Computed values

Within SG4, an arsenic-for-germanium substitution (site 3 of 3) in ordered SrSi₀.₂₅Ge₀.₇₅ [No. 25] (1 in 12) is found to have a density of states within about 0.4 eV of the Fermi energy of 0.461 states/eV per atom.
The (110) surface of NbPdSi [Pnma] (9.7 Å film) was studied in PBEsol, where its vacuum work function equals 4.29 eV.
Zn substituting for Ag (13-fold site) in Ag2Cu3 [P4/nmm] (1 in 16) was studied in PBEsol, where its density of states within about 0.4 eV of the Fermi energy equals 0.295 states/eV per atom.
Within HSE06, a (010)-oriented surface of NaO₃ [No. 44] (8.1 Å film) is found to have a calculated E_gap of 0.00 eV.
Within r2SCAN, a platinum-for-palladium substitution (next to 10 Cu and 2 Pd) in Cu₇Pd₅ [No. 12] (20% Pt) is found to have a density of states within about 0.4 eV of the Fermi energy of 0.498 states/eV per atom.
A (100)-oriented surface of Rh₇Nb₃ [No. 12] (13.7 Å film) was studied in LDA, where its density of states within about 0.2 eV of the Fermi energy equals 0.739 states/eV per atom.
GaNi₂Ti₂ [No. 127] was studied in PBEsol (remark: without LO-TO splitting), where its highest-frequency Γ mode without LO–TO splitting equals 310 cm⁻¹.
Se substituting for S in Zr5Pb3S [P63/mcm] (1 in 4) was studied in BEEF-vdW, where its density of states within about 0.4 eV of the Fermi energy equals 0.559 states/eV per atom.
Within r2SCAN, the (11-20) surface of CsPtF6 [R-3m] (8.0 Å film) is found to have a calculated E_gap of 0.00 eV.
Within r2SCAN, ordered Pb₃SnTe₁.₅S₀.₅Se₂ [No. 8] is found to have an average electron effective mass of 0.16 m0.
In₂ZnIr [No. 194] was studied in PBEsol, where its volume per atom equals 18.1 Å³/atom.
Within r2SCAN, Al₂Pt₃Sc [No. 194] is found to have a lattice constant a of 4.272 Å, a c lattice constant of 12.11 Å, a volumetric mass density of 11.88 g/cm³, an average nearest-neighbor distance ⟨dNN⟩ of 2.612 Å and a shortest interatomic distance d_min of 2.542 Å.
MgSrH₄ [No. 36] was studied in sX-LDA, where its calculated E_gap equals 3.17 eV.
Within PBEsol+DMFT, Al₂Rh₂Ge [No. 164] is found to have a calculated E_gap of 0.00 eV.
Within r2SCAN+SOC, a neutral native titanium interstitial in Ti₃NbO₈ [No. 25] (24-atom cell, from the pure elements) (remark: doubtful: it includes the strain energy of another functional's geometry) is found to have an E_form of 1.61 eV.
kotulskite (PdTe) was studied in LDA (remark: doubtful: it includes the strain energy of another functional's geometry), where its formation energy equals -0.36 eV per atom. Experiment gives it a formation enthalpy of -9 kcal/mol (298 K).
CoRh₃Zr₄ [No. 6] was studied in r2SCAN+rVV10, where its volume per atom equals 17.4 Å³/atom.
A tungsten-for-molybdenum substitution in Mo₂Y₂O₇ [No. 227] (1 in 8) was studied in r2SCAN, where its density of states within about 0.4 eV of the Fermi energy equals 0.227 states/eV per atom and its largest on-site spin moment equals 1.468 μB.
Within PBEsol, a lead-for-indium substitution (site 2 of 2) in In₂ScN₃ [No. 9] (1 in 12) is found to have a substitutional energy of 1.92 eV.
Within PBEsol, a (100)-oriented surface of CeOBiS₂ [No. 129] (8.1 Å film) is found to have an average nearest-neighbor distance ⟨dNN⟩ of 2.456 Å, a separation of the film's two opposite outermost atomic planes of 6.268 Å and a shortest interatomic distance d_min of 2.176 Å.
UAsS [No. 129] was studied in HSE06, where its magnetization M equals 0.90 μ_B/atom. As measured, UAsS (P4/nmm) has a saturation moment per atom of 0.39 μB (4.2 K, spontaneous moment from easy-axis magnetisation).
Within HSE06+D3, BiLaO₂Br₂ [No. 99] is found to have a calculated E_gap of 3.09 eV.
A neutral nickel antisite on the platinum site in Ni₇Pt₂Ca₃ [No. 166] (36-atom cell) was studied in LDA (remark: doubtful), where its total magnetic moment per cell equals 1.145 μB.
Within r2SCAN, a neutral boron vacancy (site 2 of 4) in Ni₅FeB₆ [No. 38] (36-atom cell) is found to have a density of states within about 0.4 eV of the Fermi energy of 0.330 states/eV per atom, a DOS spin polarization near EF of -7.95 %, a total magnetic moment per cell of 5.113 μB and a largest on-site spin moment of 1.681 μB.
Within MS-PBEl, a neutral Ag-on-Ga antisite (site 2 of 3) in Mg2AgGa8 [P4/mmm] (33-atom cell) is found to have a density of states within about 0.4 eV of the Fermi energy of 0.347 states/eV per atom.
Within PBEsol, Co₃InAu₂Ni₁₀ [No. 47] is found to have a density of states within about 0.4 eV of the Fermi energy of 1.314 states/eV per atom, a DOS spin polarization near EF of -66.26 %, a G_VRH of 82.45 GPa, an E_Hill of 217.8 GPa, a largest on-site spin moment of 1.783 μB and a ΔE_mix vs. I4/mmm Ni₅AuIn₂ and I4/mmm Ni₅AuCo₂ of 26.41 meV/atom.
A hafnium-for-palladium substitution in L12 SnPd₃ [No. 221] (1 in 24) was studied in r2SCAN (remark: doubtful), where its substitutional energy equals -0.55 eV.
A silver-for-zinc substitution (site 3 of 3) in Zn₃PBrI₂ [No. 6] (1 in 12) was studied in r2SCAN, where its lattice constant a equals 6.937 Å, its lattice parameter b equals 4.028 Å, its c lattice constant equals 7.221 Å, its average nearest-neighbor distance at the 2-coordinate dopant site equals 2.433 Å and its volume change per atom equals 0.930 %.
Within SOGGA11, GaAu [No. 62] is found to have a density of states within about 0.4 eV of the Fermi energy of 0.261 states/eV per atom.
Within PBEsol, a (100)-oriented surface of CuYO₃ [No. 62] (6.2 Å film) is found to have a calculated smallest valence-to-conduction band gap at the same k-point of 0.293 eV.
A germanium-for-aluminum substitution (6-fold site) in Al₇Cu₂Sc₃ [No. 12] (1 in 21) was studied in r2SCAN, where its substitutional energy equals 0.26 eV.
Within PET-OMat-S (machine-learned potential), Ag₃Br₃Cl₂ [No. 8] is found to have a B0 of 11 GPa.